Simulation summary

BrCa2I3 (space group P3m1), in the unit cell of Pb2BrI3 by PBE+D3(BJ) (remark: without LO-TO splitting) → highest-frequency Γ mode without LO–TO splitting 214 cm-1
BiMn2O6Sr (space group I4mm), ferromagnetic (101) planes stacked antiferromagnetically by DFT-LDA → atomic volume 10.8 Å³ per atom
rock-salt germanium monotelluride by PET-OMat-S (machine-learned potential) (remark: doubtful: it includes the strain energy of another functional's geometry) → enthalpy of formation -0.08 eV per atom; vs experimental value: GeTe (R3m): formation enthalpy = -32.64 kJ/mol (298 K)
O6Pb2TiZr (space group P4/mmm) by MACE-MPA-0 (machine-learned potential) (remark: without LO-TO splitting) → highest-frequency Γ mode without LO–TO splitting 716 cm-1
W2GeSi (space group P-6m2) by r2SCAN meta-GGA → theoretical electronic band gap 0.00 eV
PS3Ti (space group C2/m) by DFT-LDA → atomic volume 17.8 Å³ per atom
BaSrRu2O6 (space group P4/mmm), -4.5% biaxial strain in the (001) plane, other dimensions held by DFT-LDA (remark: doubtful) → max. atomic spin moment m_s 0.000 Bohr magnetons
Hf3Ni2Si3 (space group Cmcm), +1.6% biaxial strain in the (010) plane by DFT (PBEsol) → atomic volume 15.1 Å³ per atom; vs experimental value: unstrained Hf3Ni2Si3 (Cmcm): volume = 15.35 Å³/atom (diffraction)
GeSi7 (space group P-43m), biaxial ε_∥ = -1.2%, (001) plane by HSE06@PBE → theoretical lowest direct band-gap energy E_dir 0.861 eV
AlPbRh4Zr2 (space group R-3m) by PET-OMAD-S (machine-learned potential) → isotropic shear modulus μ (Hill approximation) 27.51 GPa, Hill-averaged Young's modulus 77.95 GPa, elastic constant C11 248.4 GPa, elastic constant C12 148.2 GPa, elastic constant C13 115.5 GPa, elastic constant C33 180.5 GPa
Cs2FeCdGe6N6 (space group Fm-3m) by MACE-MPA-0 (machine-learned potential) → minimum optical phonon frequency ω_min at the Γ point (imaginary modes negative) -131.1 cm-1
InGa4ScN6 (space group Cm) by DFT-LDA (remark: doubtful: it includes the strain energy of another functional's geometry) → enthalpy of formation -0.79 eV per atom
HfMgO6Zn3 (space group R3m) by DFT (PBE) → average electron effective mass 0.33 mₑ
Ba2O6SnTi (space group Fm-3m), pressure: 6 GPa by rigid-ion Morse (force field) (remark: without LO-TO splitting) → highest-frequency Γ mode without LO–TO splitting 844 cm-1
Au2CoCuPd2 (space group Pm), biaxial ε_∥ = -1%, (001) plane by PET-OMat-S (machine-learned potential) → atomic volume 15.0 Å³ per atom
CuH2NaTe2 (space group Pccm) by DFT (PBE) → enthalpy of formation -0.10 eV per atom